First-principles data

MoRh3Zn2 (P4/mmm), (110) surface, 4.0 Å film by r2SCAN+rVV10 → work function 4.8 eV
MoZr2HfN4 (P3m1) by r2SCAN+SOC → density of states within about 0.4 eV of the Fermi level 0.503 states/eV per atom
AgCuHgGeSe4 (I-4), Cd substituting for Hg, 1 in 4 by HSE12 → computed widest gap near the Fermi level 0.779 eV, computed gap between filled and empty levels 0.779 eV
IrZrBa (P4/nmm) by vdW-DF3-opt1 (remark: doubtful: it includes the strain energy of another functional's geometry) → formation energy -0.5 eV/atom
Cu2AuRh (P4/mmm), (110) face, 7.8 Å thin film by rVV10 → density of states within about 0.2 eV of the Fermi level 1.221 states/eV per atom
La5Mg6Sr (C2/m), neutral magnesium-site vacancy (V_Mg) (next to 6 La, 6 Mg and 2 Sr), periodic cell with 24 atoms by r2SCAN (remark: doubtful: the result may have an error that comes from the set-up or the analysis) → mean outward shift of the defect site's first shell of neighbours 0.003 Å
GaCr2C MAX phase (P63/mmc), manganese-for-chromium substitution (Mn_Cr), 1 of 16 replaced by TM (remark: doubtful) → density of states within about 0.4 eV of the Fermi level 0.733 states/eV per atom, spin polarisation near the Fermi level 8.64 %, net spin moment of the cell 1.794 μB, largest spin moment on one atom 2.016 μB
brownmillerite GaMnSr2O5 by HSE06 → density of states within about 0.4 eV of the Fermi level 0.007 states/eV per atom, largest spin moment on one atom 3.503 μB; vs experiment: ordered moment = 3.16 μB (for Mn, neutron powder diffraction)
Cu4YMg (F-43m), platinum-for-copper substitution (Pt_Cu), 1 of 16 replaced by r2SCAN → lattice constant a 7.190 Å, mean distance from the doped site to its 6 nearest neighbours 2.605 Å, change in volume per atom 0.875 %
CuNi3 (R-3m) by HSE06 (remark: doubtful: it includes the strain energy of another functional's geometry) → formation energy -0.1 eV/atom
AlGa8Ni6 (R-3) by MACE-MPA-0 (machine-learned potential) → shear modulus (Hill average) 67.38 GPa, Young's modulus (Hill average) 171.5 GPa, elastic constant C11 206.6 GPa, elastic constant C12 79.99 GPa, elastic constant C13 70.86 GPa, elastic constant C33 283.6 GPa
W4HfO12 (I4/mmm), molybdenum-for-tungsten substitution (Mo_W), 1 of 16 replaced by r2SCAN (remark: doubtful) → substitution energy 0.2 eV
InHgAsSe (R3m), titanium-for-indium substitution (Ti_In), 1 of 7 replaced by r2SCAN (remark: doubtful: the run may have ended in a false, metastable or unconverged electronic or spin state) → substitution energy -0.1 eV
Ag8Cu (R-3) by r2SCAN+SOC → density of states within about 0.2 eV of the Fermi level 0.271 states/eV per atom
YMg6Ca (P4/mmm), zinc-for-magnesium substitution (Zn_Mg) (site 1 of 2), 1 of 24 replaced by r2SCAN → lattice constant a 6.606 Å, lattice constant c 4.719 Å, mean distance from the doped site to its 12 nearest neighbours 3.261 Å, change in volume per atom -1.380 %
Ni8PtCo4 (C2/m), (001) face, 10.2 Å thin film by r2SCAN → work function 4.1 eV
Ga4Co2Zr3 (C2/m) by PBEsol → density of states within about 0.2 eV of the Fermi level 0.649 states/eV per atom, shear modulus (Hill average) 71.05 GPa, Young's modulus (Hill average) 181.9 GPa, Poisson's ratio (Hill average) 0.280, longitudinal speed of sound in a polycrystal 5.508 km/s, transverse speed of sound in a polycrystal 3.043 km/s
Nb2ZrN (P4/nmm), (100) face, 4.9 Å thin film by r2SCAN → density of states within about 0.2 eV of the Fermi level 0.698 states/eV per atom
NiPdGe (P4/nmm) by vdW-DF → density of states within about 0.4 eV of the Fermi level 0.232 states/eV per atom
BaNiSi (Cmce), (001) surface, 11.3 Å film by HSE06 (remark: doubtful: this k-mesh is coarse for a metal) → work function 3.8 eV
Sn2Pt4YCa (P-6m2), (11-20) face, 11.3 Å thin film by HISS → work function 4.0 eV
Ni3Ir8 (C2/m), (100) face, 8.1 Å thin film by PBEsol → density of states within about 0.2 eV of the Fermi level 1.446 states/eV per atom
CsCl2 (I4/mmm), neutral chlorine-site vacancy (V_Cl) (6-fold site), 30-atom supercell, Cl-rich conditions by r2SCAN → formation energy 1.1 eV
TaB2 (P-3m1) by PBEsol → density of states within about 0.4 eV of the Fermi level 0.331 states/eV per atom
FeNbGe (Pnma), (010) face, 7.6 Å thin film by r2SCAN → net magnetic moment 0.7 μB/atom
Ga5Mn2 (P4/mbm), chromium-for-manganese substitution (Cr_Mn), 1 of 12 replaced by r2SCAN → substitution energy 0.3 eV
ordered Sn0.3Ge0.1Si0.6 (R3m), bismuth-for-tin substitution (Bi_Sn) (site 2 of 3), 1 of 12 replaced by HSE06 → computed widest gap near the Fermi level 0.210 eV, computed gap between filled and empty levels 0.000 eV
AlGaScN3 (Cmc21), neutral interstitial scandium (Sc_i), periodic cell with 24 atoms by DD-r2SCANH (remark: doubtful) → computed widest gap near the Fermi level 1.332 eV
Ru2Co3, (001) film, about 13 Å thick ({110} on the underlying cubic axes), with Pd for the outermost Ru by r2SCAN → density of states within about 0.2 eV of the Fermi level 0.921 states/eV per atom, spin polarisation near the Fermi level -58.26 %, largest spin moment on one atom 2.128 μB
Zr2CuTe4 (I41/amd), Li substituting for Cu, 1 in 4 by PBEsol → density of states within about 0.4 eV of the Fermi level 0.473 states/eV per atom
AuRhTa12Sb2 (Pmm2) by HSE06 → formation energy -0.2 eV/atom
ZrTiO4 (P-421m), (100) surface, 9.4 Å film by HSE06 → ionization energy 8.6 eV